Sn$_{3}$Si$_{5}$C$_{8}$ in P3m1, #156 by LDA → density of states within about 0.4 eV of the Fermi level 0.186 states/eV per atom
BaAgCuAs$_{2}$ in P4/nmm, #129 by GGA-PBEsol → volume 20.6 Å³ per atom
La2Rh4CoAs3 in P-4m2 by r²SCAN → formation energy -0.94 eV per atom
LaCuTa$_{2}$O$_{7}$Cl in P4/mmm, #123 by r²SCAN → density of states within about 0.4 eV of the Fermi level 0.050 states/eV per atom, spin polarisation near the Fermi level -70.29 %, largest spin moment on one atom 0.670 μB; vs experimental value: LaCuTa2O7Cl (phase not stated): ordered moment = 0.69 μB (for Cu, neutron diffraction)
MoAu2 in Immm, on the lattice of MoPd2 by WC → density of states within about 0.2 eV of the Fermi level 1.090 states/eV per atom, mean Fermi velocity 3.160 10⁵ m/s
Cu4O3 in I41/amd by LAK → magnetic moment 0.29 μB per atom
Ta$_{2}$VS$_{2}$Se$_{4}$ in P3m1, #156 by rev-vdW-DF2 → density of states within about 0.2 eV of the Fermi level 0.766 states/eV per atom, spin polarisation near the Fermi level -17.95 %, largest spin moment on one atom 0.755 μB
HfTi$_{2}$SiO$_{8}$ in Pmmn, #59, at the lattice parameters of HfSn$_{2}$SiO$_{8}$ by HSE → onset of strong absorption (10 per μm) 4.021 eV, reflectance at 589 nm 15.70 %, refractive index at 589 nm 2.312, extinction coefficient at 589 nm 0.000, refractive index at 193 nm 2.179, extinction coefficient at 193 nm 0.894
Mn$_{2}$Ga$_{2}$S$_{5}$ in P$\bar{3}$m1, #164, ferromagnetic configuration by rev-vdW-DF2 → volume 19.4 Å³ per atom
Cs$_{2}$KCrF$_{6}$ in Fm$\bar{3}$m, #225 by MS-B86bl → magnetic moment 0.30 μB per atom
Li$_{2}$TiF$_{6}$ in P4$_{2}$/mnm, #136 by GGA-PBEsol → volume 10.6 Å³ per atom; vs experimental value: volume = 10.64 Å³/atom (diffraction)
OsCuC$_{5}$N$_{6}$O in I4mm, #107 by GGA-PBEsol → largest spin moment on one atom 0.633 μB, median energy of the optical transitions 6.067 eV, hole mass (harmonic mean over directions) 1.977 m_e
CClAs in I4mm, #107 by r2SCAN+D3(BJ) → calculated smallest direct gap 3.290 eV
delafossite LaCuO2 in R-3m, -1.6% biaxial strain in the (10-10) plane by GGA-PBEsol → energy relative to the unstrained cell 5.927 meV/atom, mean in-plane stress, positive in tension -3.250 GPa
Zr$_{2}$FeZn$_{3}$ in P6$_{3}$/mmc, #194 by MACE-MPA-0 (machine-learned potential) → shear modulus (Hill average) 51.10 GPa, Young's modulus (Hill average) 133.4 GPa, elastic constant C11 167.6 GPa, elastic constant C12 93.85 GPa, elastic constant C13 76.94 GPa, elastic constant C33 197.0 GPa
ScGa3Al3Sb7 in R3m by GGA-PBEsol → electron effective mass 0.08 electron masses